{"compound": "YFe6Co7", "space_group": "R-3c", "method": "r2SCAN", "enthalpy of formation [eV per atom]": -0.09}
{"compound": "RbLaHf2O6", "space_group": "P4/mmm", "method": "an optimally tuned hybrid with spin-orbit coupling", "theoretical E_gap [eV]": 5.68}
{"compound": "RbLiBe2H6", "space_group": "C2", "method": "r2SCAN", "volume per atom [A^3/atom]": 11.9}
{"compound": "HgCd2I6", "space_group": "F222", "method": "PBE", "enthalpy of formation [eV per atom]": -0.51}
{"compound": "Cs2GeI6", "space_group": "Fm-3m", "method": "r²SCAN+rVV10", "volume per atom [A^3/atom]": 41.3}
{"compound": "NaTl2CrF6", "space_group": "Fm-3m", "method": "PBE", "total magnetic moment per atom [Bohr magnetons per atom]": 0.30}
{"compound": "Ca3Mg3Sb4", "space_group": "P3m1", "method": "r2SCAN", "volume per atom [A^3/atom]": 30.0}
{"compound": "LaVO3", "space_group": "Pnma", "method": "r²SCAN+U", "maximum on-site magnetic moment [Bohr magnetons]": 1.47, "energy by which FM order is favored over the best competing order [meV per magnetic atom]": -24.5, "experiment": "ordered moment = 1.3 μB (distorted perovskite, for V, neutron scattering)"}
{"compound": "NbBeB", "space_group": "P6_3/mmc", "method": "r2SCAN", "total magnetic moment per atom [Bohr magnetons per atom]": 0.00}
{"compound": "mohite (Cu2SnS3)", "method": "r2SCAN", "total magnetic moment per atom [Bohr magnetons per atom]": 0.00}
{"compound": "Rb3Ca2Br6F", "space_group": "I4/mmm", "method": "r²SCAN+rVV10", "volume per atom [A^3/atom]": 34.5}
{"compound": "ZrMnSiH", "space_group": "P4/nmm", "method": "PBE", "K_0 [GPa]": 154}
{"compound": "Rb2VBr4", "space_group": "I4/mmm", "method": "r²SCAN+U+rVV10", "maximum on-site magnetic moment [Bohr magnetons]": 2.58, "magnetic polarization J [T]": 0.00, "energy by which FM order is favored over the best competing order [meV per magnetic atom]": -27}
{"compound": "BiCuOSe", "space_group": "P4/nmm", "method": "r²SCAN+rVV10", "G-modulus [GPa]": 37, "Young's modulus of elasticity [GPa]": 97, "experiment": "Young's modulus = 76.5 GPa (298 K)"}
{"compound": "2D layered Cs3Sb2I9", "method": "PBE", "theoretical min. direct gap [eV]": 1.59}
{"compound": "H3PO2Cl", "space_group": "P1", "method": "r²SCAN+D4", "theoretical min. direct gap [eV]": 4.94}